Simulation summary

* CuIr3 (space group Cmmm): DFT-r2SCAN atomic volume 14 Å^3/atom
* CsAsS2 (space group R-3m): DFT (LDA) atomic volume 24 Å^3/atom
* WPd3 (space group I4/mmm), +2% uniaxial strain along [110]: DFT-PBEsol atomic volume 15 Å^3/atom
* SrAgPd2Ga (space group I-4m2): r2SCAN+rVV10 atomic volume 21 Å^3/atom
* Hf2TaVS4Se4 (space group C2/m): r2SCAN+rVV10 atomic volume 22 Å^3/atom
* Sc2PdAg (space group Fm-3m): BEEF-vdW atomic volume 19 Å^3/atom
* Pb5SnSe6 (space group P-3m1): DFT-PBEsol atomic volume 28 Å^3/atom
* FeRh2Pb (space group I4/mmm): PET-OMat-S (machine-learned potential) atomic volume 16 Å^3/atom
* WO3 (space group Pbcn), -0.5% uniaxial strain along [100]: DFT-r2SCAN (remark: doubtful: the cells may differ in a second way, such as a distortion that only some of them made, so their differences needn't come from the stated change) atomic volume 14 Å^3/atom; vs experimental value: unstrained WO3 (P21/c): volume 13.22 Å³/atom (diffraction)
* ordered GaP0.4As0.4Sb0.2 (space group R3m): PET-MAD-S 1.6 (machine-learned potential) atomic volume 23 Å^3/atom
* Nb2W3Mo4 (space group P-3m1): SevenNet-0 (machine-learned potential) atomic volume 16 Å^3/atom
* Sr2Si3Al5 (space group P-4m2): GAM (remark: doubtful: it relaxed to a cell whose proportions differ from the given one's by over 8%) atomic volume 19 Å^3/atom